Computed values

Ca2Pb4Te3Se3 (Pmmn), SL with (m, n) = (2, 2)
functional: GGA-PBEsol
volume: 30 Å³ per atom

Cr2Ru5Rh5 (Pmma), SL with (m, n) = (2, 2)
functional: SevenNet-0 (machine-learned potential)
remark: doubtful: it relaxed to a cell whose proportions differ from the given one's by over 8%
volume: 14 Å³ per atom

Ti2Nb2C3 (C2/m)
functional: GGA-PBEsol
volume: 12 Å³ per atom

InAl2GaP2Sb2 (P1)
functional: GGA-PBEsol
volume: 25 Å³ per atom

Ag2ScAlO4 (P2/m), SL with (m, n) = (1, 1)
functional: r²SCAN
volume: 12 Å³ per atom

Sc3InSe3S3 (R3), SL with (m, n) = (2, 2)
functional: PET-OMat-S (machine-learned potential)
volume: 23 Å³ per atom

TiMoS2Se2 (P3m1)
functional: rVV10
volume: 21 Å³ per atom

Co2NiCuIn4 (Pmm2)
functional: GGA-PBEsol
volume: 15 Å³ per atom

MgAgAs (P4/nmm)
functional: HSE
volume: 19 Å³ per atom
measured: MgAgAs (F-43m): volume 20.25 Å³/atom (diffraction)

Ce2Se2BrCl (P-4m2), SL with (m, n) = (1, 1)
functional: SevenNet-l3i5 (machine-learned potential)
volume: 26 Å³ per atom

Zr8Rh2FeNi (P42_12), SL with (m, n) = (2, 2)
functional: PET-OMat-S (machine-learned potential)
volume: 19 Å³ per atom

La4Pd4CuAg (Pmma), SL with (m, n) = (2, 2)
functional: r²SCAN
volume: 24 Å³ per atom

Cs2NiRhS4 (P2/m), SL with (m, n) = (3, 3)
functional: GGA-PBEsol
volume: 21 Å³ per atom

Pd4CoNi (P4/nmm)
functional: EAM (force field)
volume: 14 Å³ per atom

Ti6SnPb (F4_132), SL with (m, n) = (2, 2)
functional: MACE-MPA-0 (machine-learned potential)
volume: 18 Å³ per atom

AlB2-type chromium diboride
functional: GGA-PBEsol
volume: 7 Å³ per atom
measured: volume 7.82 Å³/atom (diffraction)